Simulation summary

Formula; Symmetry; System; Theory; Remark; Result; observed
ordered InTe₀.₅Se₀.₅; P6₃mc, #186; freestanding sheet, 3 layers thick; HSE; doubtful; electron affinity χ 4.04 eV; -
trigonal Se; -; point defect P_Se, 5.56% P doping; PBE+D3(BJ); -; "lattice constant a 4.024 Å; c 5.042 Å; avg. dopant–NN distance (2 neighbors) 2.322 Å; ΔV_atom/V_atom -3.071 %"; -
ordered RuGe₀.₅Si₀.₅; P4/mmm, #123; (110) facet, 4.2-Å-thick slab; GGA-PBEsol; -; surface energy per unit area 1.90 J/m2; -
NbSSe; P6₃mc, #186; freestanding sheet, 1 layer thick; LDA; doubtful: it includes the strain energy of another functional's geometry; energy of cleavage 0.33 J/m2; -
Ta₄HfNbC₆; Cmmm, #65; -; GGA-PBE; doubtful; "average DOS within approximately ±0.4 eV of the Fermi level 0.310 states/eV per atom; enthalpy of mixing ΔH_mix from the I4/mmm end members Ta₂NbC₃ and Ta₂HfC₃ 3.584 meV/atom"; -
B4 MgO; -; (101̄0) facet, 8.6-Å-thick slab; SevenNet-l3i5 (machine-learned potential); -; surface energy per unit area 1.23 J/m2; MgO (Fm-3m): mean surface energy = 1.2 J/m² (approximate experimental value)
NiCu₂; -; (010)-oriented film, ~7 Å thick, outermost Cu replaced by Ag; GGA-PBE; -; "mean NN distance 2.492 Å; vertical height h between the lowest and highest atoms 6.035 Å; nearest-neighbor distance between a substituted site and the rest of the film 2.500 Å"; -
Ga₈Te₂SeS₅; P3m1, #156; -; PET-OMat-S+D3(BJ) (machine-learned potential); -; "elastic constant C44 8.70 GPa; highest Γ-point phonon frequency of the simulation cell 328.0 cm^-1"; -
CdO; Fm3̄m, #225; (110) facet, 11.7-Å-thick slab; GGA-PBEsol; -; computed E_gap 0.00 eV; bulk CdO (Fm-3m): optical gap = 2.1 eV (mostly optical values, may exceed electronic gap)
ordered Si₀.₅Ge₀.₅; R3̄m, #166; (112̄0) facet, film thickness: 7.9 Å, termination: H; GGA-PBE; -; E_vac − E_VBM 4.64 eV; -
MgCd₂SeTe₂; P3m1, #156; (112̄0) facet, 8.9-Å-thick slab; revTPSS; -; computed Eg^dir 1.955 eV; -
Ga₅AlAs₅Sb; P3m1, #156; -; r²SCAN; -; "VRH shear modulus G 43.52 GPa; Hill-averaged Young's modulus 107.7 GPa; elastic constant C11 132.3 GPa; elastic constant C12 42.87 GPa; elastic constant C13 27.30 GPa"; -
w-BN; P6₃mc, #186; -; HSE06@PBE; -; computed Eg^dir 9.915 eV; BN (hexagonal (layered), P63/mmc): smallest direct gap = 6.42 eV (film, 300 K, photocurrent excitation spectroscopy)
SnSi₃C₂Ge₂; Pm, #6; point defect P_C (next to 3 Si and 1 Sn), 25% P doping; r²SCAN; -; average DOS within approximately ±0.4 eV of the Fermi level 0.139 states/eV per atom; -
CaAlAs; P3m1, #156; (112̄0) facet, 4.0-Å-thick slab; r²SCAN; -; electron affinity χ 3.07 eV; -
Cd₃HgMgSe₅; Cm, #8; -; PET-OMat-S (machine-learned potential); -; ΔEf -0.66 eV atom⁻¹; -